Simulation summary

In experiments on MnPd3 (I4/mmm), the volume is 14.83 Å³/atom (diffraction). With DFT-PBEsol, we obtain for hexagonal MnPd3 (P6_3/mmc, no. 194) a volume per atom of 14 Å³ per atom.

Experimentally, NiO (Fm-3m) has a volume of 9.12 Å³/atom (diffraction). With rev-vdW-DF2, we obtain for cubic NiO (Fm-3m, no. 225) a volume per atom of 9 Å³ per atom.

Calculations on monoclinic AgAlSiTe2Se2 (C2, no. 5) (C2-type order, 100% pairs of dissimilar atoms) with DFT-r2SCAN yield a volume per atom of 28 Å³ per atom.

With PET-OMAD-S (machine-learned potential), we obtain for HfV2SiC4 (P3m1) a volume per atom of 12 Å³ per atom.

With DFT-r2SCAN, we obtain for tetragonal Ba4Al (I4/m, no. 87) a volume per atom of 53 Å³ per atom.

Calculations on orthorhombic Ga2Te3 (Imm2, no. 44) with DFT-PBEsol yield a volume per atom of 31 Å³ per atom.

Experiment gives CsMnCl3 (R3m) a volume of 28.11 Å³/atom (diffraction). Calculations on cubic CsMnCl3 (Pm-3m, no. 221) with DFT-PBEsol yield a volume per atom of 25 Å³ per atom.

Calculations on hexagonal WTeO6 (P6/mmm, no. 191) with DFT-PBEsol yield a volume per atom of 15 Å³ per atom.

Calculations on tetragonal TaP (I4_1md, no. 109) (+1.6% uniaxial strain parallel to [110]) with DFT-HSE06 yield a volume per atom of 16 Å³ per atom.

Calculations on trigonal Ba3SrPb2O6 (P-3m1, no. 164) with SevenNet-0 (machine-learned potential) yield a volume per atom of 21 Å³ per atom.

With r²SCAN-L, we obtain for orthorhombic Pd4Ag2Hg (Immm, no. 71) a volume per atom of 17 Å³ per atom.

With DFT-r2SCAN, we obtain for monoclinic Cd4SnSiO8 (P2/m, no. 10) (under 3 GPa) a volume per atom of 12 Å³ per atom.